{"formula": "trigonal PtTe2", "sg": "P-3m1", "case": "Se_Te defect, 1 in every 18 substituted", "xc": "PBE+D3(BJ)", "lattice constant a [Å]": 4.037, "lattice constant c [Å]": 5.068, "mean distance from the doped site to its 3 nearest neighbours [Å]": 2.609, "change in volume per atom [%]": -0.893}
{"formula": "hexagonal SnNbS2", "sg": "P6_3/mmc", "case": "Al_Sn defect, 1 in every 8 substituted", "xc": "PBE", "lattice constant a [Å]": 3.337, "lattice constant c [Å]": 17.42, "mean distance from the doped site to its 2 nearest neighbours [Å]": 2.701, "change in volume per atom [%]": -1.282}
{"formula": "rhombohedral Ga2TeSe", "sg": "R3m", "case": "P_Se defect, biaxially strained by -1.2% in the ordered crystal's own (0001) plane, 1 out of 7", "xc": "rev-vdW-DF2", "lattice constant a [Å]": 3.913, "lattice constant c [Å]": 24.21, "mean distance from the doped site to its 3 nearest neighbours [Å]": 2.375, "change in volume per atom [%]": -2.426}
{"formula": "cubic PtYSb", "sg": "F-43m", "lab value": "a = 6.516 Å (diffraction)", "xc": "PBEsol", "lattice constant a [Å]": 6.530, "density [g/cm³]": 9.679, "mean distance to the nearest neighbour [Å]": 2.828, "shortest distance between two atoms [Å]": 2.828}
{"formula": "Ruddlesden–Popper Ti2Sr3O7", "case": "Hf_Ti defect, 1 in every 4 substituted", "xc": "PBEsol", "lattice constant a [Å]": 3.920, "lattice constant c [Å]": 20.55, "mean distance from the doped site to its 6 nearest neighbours [Å]": 2.047, "change in volume per atom [%]": 3.008}
{"formula": "trigonal CuAu2", "sg": "P-3m1", "case": "Zn_Au defect, 1 in every 18 substituted", "xc": "PBEsol", "lattice constant a [Å]": 2.833, "lattice constant c [Å]": 6.577, "mean distance from the doped site to its 12 nearest neighbours [Å]": 2.773, "change in volume per atom [%]": -0.766}
{"formula": "orthorhombic CdSr5O6", "sg": "Pmmm", "case": "Pb_Sr defect (site 3 of 3), 1 in every 10 substituted", "xc": "PBEsol", "lattice constant a [Å]": 3.584, "lattice constant b [Å]": 5.088, "lattice constant c [Å]": 10.69, "mean distance from the doped site to its 6 nearest neighbours [Å]": 2.594, "change in volume per atom [%]": 0.244}
{"formula": "Ga5Al2Sb7", "sg": "Imm2", "xc": "r²SCAN", "lattice constant a [Å]": 4.350, "lattice constant b [Å]": 30.41, "lattice constant c [Å]": 6.141}
{"formula": "rhombohedral ZnCdSSe", "sg": "R3m", "case": "Br_S defect, doped with 25% bromine", "xc": "PBEsol", "lattice constant a [Å]": 4.088, "lattice constant c [Å]": 20.42, "mean distance from the doped site to its 4 nearest neighbours [Å]": 2.754, "change in volume per atom [%]": 4.779}
{"formula": "GaSb", "case": "Cd_Ga defect, 1 in every 16 substituted", "xc": "PBE", "lattice constant a [Å]": 6.228, "mean distance from the doped site to its 4 nearest neighbours [Å]": 2.782, "change in volume per atom [%]": 0.798}
{"formula": "Sr2AuC", "case": "(001) film, about 10 Å thick", "xc": "PBEsol", "lattice constant a [Å]": 4.014, "lattice constant b [Å]": 19.32, "mean distance to the nearest neighbour [Å]": 2.653, "height between the outermost atoms [Å]": 7.640}
{"formula": "ferroelectric NbLiO3", "sg": "R3c", "case": "Hf_Nb defect, 1 in every 8 substituted", "xc": "PBEsol", "lattice constant a [Å]": 5.147, "lattice constant c [Å]": 13.88, "mean distance from the doped site to its 6 nearest neighbours [Å]": 2.062, "change in volume per atom [%]": 0.989}
{"formula": "rhombohedral Hf4CN3", "sg": "R-3m", "case": "P_N defect (site 1 of 2), 1 in every 12 substituted", "xc": "r²SCAN", "lattice constant a [Å]": 3.246, "lattice constant c [Å]": 31.87, "mean distance from the doped site to its 6 nearest neighbours [Å]": 2.440, "change in volume per atom [%]": 3.303}
{"formula": "tetragonal HgCuZr4", "sg": "P4/mmm", "xc": "PBE", "lattice constant a [Å]": 3.205, "lattice constant c [Å]": 12.25}
{"formula": "alpha-Pt2Si", "case": "As_Si defect, 1 in every 8 substituted", "xc": "PBEsol", "lattice constant a [Å]": 3.916, "lattice constant c [Å]": 6.070, "mean distance from the doped site to its 8 nearest neighbours [Å]": 2.529, "change in volume per atom [%]": 1.451}
{"formula": "L12 Co3Ti", "sg": "Pm-3m", "lab value": "a = 3.613 Å (cubic)", "xc": "PBEsol", "lattice constant a [Å]": 3.542}
{"formula": "monoclinic TaCrN2", "sg": "Cm", "xc": "PBEsol", "remark": "not the ground state", "lattice constant a [Å]": 4.137, "lattice constant b [Å]": 4.137, "lattice constant c [Å]": 5.502, "density [g/cm³]": 9.900, "mean distance to the nearest neighbour [Å]": 2.059, "β of the conventional cell [°]": 111.6}
{"formula": "monoclinic HfTaSe4", "sg": "P2/m", "xc": "PBE+D3(BJ)", "lattice constant a [Å]": 6.088, "lattice constant b [Å]": 3.561, "lattice constant c [Å]": 6.191, "density [g/cm³]": 8.354, "mean distance to the nearest neighbour [Å]": 2.613, "β of the conventional cell [°]": 90.09}
{"formula": "Ti2TaNbC4", "sg": "Cm", "xc": "r²SCAN", "lattice constant a [Å]": 5.406, "lattice constant b [Å]": 3.122, "lattice constant c [Å]": 10.32, "density [g/cm³]": 8.090, "mean distance to the nearest neighbour [Å]": 2.196, "mean distance from Nb to its 6 nearest neighbours [Å]": 2.226}
{"formula": "WMo3S3Se5", "sg": "P3m1", "xc": "PBE+D3(BJ)", "lattice constant a [Å]": 3.227, "lattice constant c [Å]": 24.95}
{"formula": "monoclinic Ti2SiGe", "sg": "P2/m", "case": "at a (001) biaxial strain of +1.5%, indices referred to the ordered structure's axes", "xc": "PBEsol", "lattice constant a [Å]": 2.866, "lattice constant b [Å]": 3.828, "lattice constant c [Å]": 5.595}
{"formula": "orthorhombic Ga2InSb3", "sg": "Imm2", "xc": "PBEsol", "lattice constant a [Å]": 4.417, "lattice constant b [Å]": 13.25, "lattice constant c [Å]": 6.251, "density [g/cm³]": 5.624, "mean distance to the nearest neighbour [Å]": 2.673, "shortest distance between two atoms [Å]": 2.648}
{"formula": "rhombohedral NbTiC2", "sg": "R-3m", "case": "B_C defect, doped with 12.5% boron", "xc": "r²SCAN", "lattice constant a [Å]": 3.134, "lattice constant c [Å]": 15.31, "mean distance from the doped site to its 6 nearest neighbours [Å]": 2.232, "change in volume per atom [%]": 1.174}
{"formula": "CoNi2Si6", "sg": "P-3m1", "case": "In substituting for Si (next to 4 Ni), 16.7% In", "xc": "PBE", "lattice constant a [Å]": 3.855, "lattice constant c [Å]": 10.04, "mean distance from the doped site to its 4 nearest neighbours [Å]": 2.590, "change in volume per atom [%]": 9.493}
{"formula": "hexagonal ZrSSe", "sg": "P-6m2", "xc": "PBE+D3(BJ)", "lattice constant a [Å]": 3.600, "lattice constant c [Å]": 12.25}
{"formula": "InN", "lab value": "a = 3.548 Å (hexagonal, unstrained)", "xc": "PBE", "lattice constant a [Å]": 3.573, "lattice constant c [Å]": 5.777}
{"formula": "beta-MoSi2", "case": "Ga_Si defect, 1 in every 18 substituted", "xc": "PBEsol", "lattice constant a [Å]": 4.596, "lattice constant c [Å]": 6.546, "mean distance from the doped site to its 10 nearest neighbours [Å]": 2.633, "change in volume per atom [%]": 0.651}
{"formula": "monoclinic Ni3Se4", "case": "S_Se defect (5-fold site), doped with 6.25% sulfur", "xc": "r²SCAN", "lattice constant a [Å]": 12.02, "lattice constant b [Å]": 3.607, "lattice constant c [Å]": 6.128, "mean distance from the doped site to its 5 nearest neighbours [Å]": 2.386, "change in volume per atom [%]": -0.949}
{"formula": "monoclinic NiPdSi2", "sg": "P2_1/m", "xc": "PBE", "lattice constant a [Å]": 5.409, "lattice constant b [Å]": 3.410, "lattice constant c [Å]": 5.938, "density [g/cm³]": 6.710, "mean distance to the nearest neighbour [Å]": 2.352, "β of the conventional cell [°]": 90.47}
{"formula": "monoclinic Ir2Cl3Br3", "sg": "Pm", "case": "S_Cl defect (site 6 of 6), 1 in every 12 substituted", "xc": "PBE+D3(BJ)", "lattice constant a [Å]": 6.198, "lattice constant b [Å]": 6.328, "lattice constant c [Å]": 10.71, "mean distance from the doped site to its 2 nearest neighbours [Å]": 2.249, "change in volume per atom [%]": -0.373}
{"formula": "gamma-GaSe", "sg": "R3m", "case": "As substituting for Se (site 1 of 2), under -1% of biaxial strain in the (0001) plane, 1 in 14", "xc": "PBE+D3(BJ)", "lattice constant a [Å]": 3.742, "lattice constant c [Å]": 23.47, "mean distance from the doped site to its 3 nearest neighbours [Å]": 2.422, "change in volume per atom [%]": -2.155}
{"formula": "rhombohedral ZrHf2S6", "sg": "R-3", "xc": "PBE+D3(BJ)", "lattice constant a [Å]": 6.260, "lattice constant c [Å]": 17.23, "density [g/cm³]": 5.458, "mean distance to the nearest neighbour [Å]": 2.543, "mean spacing of the layers [Å]": 5.742}